Calculated properties

KTaO3 (space group Pm-3m) (-1% uniaxial strain along [111]) was studied in r2SCAN, where its calculated Eg^dir equals 3.211 eV. In the lab, unstrained KTaO3 (Pm-3m) shows a smallest direct gap of 4.15 eV (295 K, spectroscopic ellipsometry).